First-principles data

Within HSEsol, LaSe2 in P4/nmm is found to have a calculated E_gap of 0.0 eV. Measurements on LaSe2 (P21/c) find a band gap of 1.06 eV (film, optical transmission). Mo3Co2Ni in P-6m2 was studied in PET-OMat-S (machine-learned potential), where its frequency of the lowest Γ-point optical mode (negative values denote imaginary frequencies) equals 73.09 cm⁻¹. Within hybrid DFT (HSE06), U2PtC2 in I4/mmm (remark: doubtful) is found to have a ΔH_f of -0.7 eV/atom. Within DFT (PBEsol), Ta5Fe in Cmmm (spins ferromagnetic) is found to have a mean density of states in a window of roughly ±0.4 eV centred on E_F of 0.928 states/eV per atom, a spin polarisation of the electronic states near the Fermi level of 2.81 % and a largest atomic spin magnetic moment of 0.369 Bohr magnetons. Rh2Pd3 in R-3m (+1.6% uniaxial strain along [1-100], other dimensions held) was studied in DFT (PBEsol), where its mean density of states in a window of roughly ±0.2 eV centred on E_F equals 1.727 states/eV per atom, its E_strained − E_unstrained equals 3.868 meV atom⁻¹ and its uniaxial stress (tension positive) equals 5.637 GPa. Within PET-MAD-S 1.6 (machine-learned potential), Cd3ZnSe4 in P-43m is found to have an atomic volume of 27 Å3/atom. Within rVV10, CB4Cl6O in R3m (at 0.5 GPa) is found to have a frequency of the lowest Γ-point optical mode (negative values denote imaginary frequencies) of 34.66 cm⁻¹. Within HSE12s, WIr8 in I4/mmm is found to have a calculated E_gap of 0.0 eV. Cd2Ge3O8 in C2/m was studied in DFT (r2SCAN), where its unit-cell edge length a equals 10.90 Å, its cell length b equals 5.856 Å, its c lattice constant equals 4.948 Å, its ρ equals 6.365 g/cm³, its mean nearest-neighbour distance equals 1.935 Å and its β (conventional cell) equals 109.5 deg. BaPdSn2 in Cmcm was studied in WC (remark: doubtful: it includes the strain energy of another functional's geometry), where its ΔH_f equals -0.8 eV/atom. MoVS2Se2 in P-6m2 was studied in DFT-LDA, where its total magnetic moment per atom equals 0.1 μ_B/atom. Within PET-MAD-S 1.6+D3(BJ) (machine-learned potential), C12H10Cl2ZnN2O4 in P-1 (+1.5% uniaxial strain along [100]) is found to have an atomic volume of 10 Å3/atom. Cr2Ru3Rh3Hg4 in Pmmm was studied in PBEsol+DMFT, where its largest paramagnetic-state d-shell local moment at long times equals 0.984 Bohr magnetons, its largest instantaneous d-shell magnetic moment equals 2.233 Bohr magnetons and its mass enhancement factor equals 1.661. Within SCAN+rVV10, HfTi2W2N5 in R3m is found to have a calculated E_gap of 0.0 eV. Within DFT (PBEsol), Sc2FeRuCo4C2 in I4/mmm is found to have a mean density of states in a window of roughly ±0.2 eV centred on E_F of 0.478 states/eV per atom, a spin polarisation of the electronic states near the Fermi level of -42.57 % and a largest atomic spin magnetic moment of 0.586 Bohr magnetons. Within HISS, Fe7InAl4 in P-3m1 is found to have a total magnetic moment per atom of 1.6 μ_B/atom. W4SeTe7 in Pm (+2.4% uniaxial strain along [100], other dimensions held) was studied in rev-vdW-DF2, where its electron effective mass m* equals 0.63 mₑ. Within MACE-MPA-0 (machine-learned potential), TiCoPtAl in F-43m is found to have a ΔH_f of -0.8 eV/atom. ordered RuAs1.5P0.5 in Pm was studied in DFT (PBEsol), where its ΔH_f equals -0.5 eV/atom. Within DFT (PBEsol), zinc blende MgTe (-4.5% uniaxial strain along [111]) is found to have a calculated minimum direct energy gap of 2.150 eV. As measured, unstrained MgTe (F-43m) has a band gap of 3.6 eV. AgSbS2 in Pnma was studied in GW (G₀W₀@PBE), where its calculated minimum direct energy gap equals 1.950 eV and its median of the energy distribution of optical transitions equals 4.314 eV. As measured, AgSbS2 (miargyrite, monoclinic, Cc) has a band gap of 1.72 eV (powder, diffuse reflectance spectroscopy). C20H28O4 in P-1 was studied in rVV10 (remark: doubtful: the cell isn't fully relaxed), where its calculated minimum direct energy gap equals 2.604 eV. CoPS3 in C2/m was studied in r2SCAN+rVV10, where its mean density of states in a window of roughly ±0.2 eV centred on E_F equals 0.529 states/eV per atom. Within DFT-LDA, Sb2AsTe in R-3m (on the lattice of Bi2AsTe) (remark: doubtful) is found to have a mean density of states in a window of roughly ±0.2 eV centred on E_F of 0.650 states/eV per atom and a ⟨v_F⟩ of 9.194 10⁵ m/s. Sn3Te4 in P21/c was studied in hybrid DFT (HSE06), where its calculated E_gap equals 0.0 eV. Within DFT (PBEsol), CsRb2ReO4 in I-4 (-2.4% uniaxial strain along [110]) is found to have an E_strained − E_unstrained of 1.287 meV atom⁻¹ and a uniaxial stress (tension positive) of -0.782 GPa. SrCa2Cu9 in R-3m was studied in MACE-MPA-0 (machine-learned potential), where its Hill shear modulus equals 26.98 GPa, its polycrystalline Young's modulus (Hill) equals 71.17 GPa, its elastic stiffness coefficient c11 equals 95.54 GPa, its elastic stiffness coefficient c12 equals 49.05 GPa, its elastic stiffness coefficient c13 equals 46.65 GPa and its elastic stiffness coefficient c33 equals 116.7 GPa. Within DFT (r2SCAN), ZrNb4N5 in C2/m is found to have a mean density of states in a window of roughly ±0.2 eV centred on E_F of 0.375 states/eV per atom. Within DFT (PBEsol), MoRu3 in Pmm2 (+1% uniaxial strain along [010]) is found to have a calculated E_gap of 0.0 eV. HfTiS2Se2 in Cm was studied in r2SCAN+rVV10, where its K_0 equals 38 GPa. GaAl3SbAs3 in P3m1 was studied in DFT (PBEsol), where its ΔH_f equals -0.3 eV/atom. ordered Si0.5Ge0.25Sn0.25 in P2/m (+1% biaxial strain in the (010) plane) was studied in DFT (r2SCAN), where its unit-cell edge length a equals 7.139 Å, its cell length b equals 4.053 Å, its c lattice constant equals 7.181 Å, its ρ equals 4.197 g/cm³, its mean nearest-neighbour distance equals 2.472 Å and its smallest first-neighbour distance of germanium equals 2.435 Å.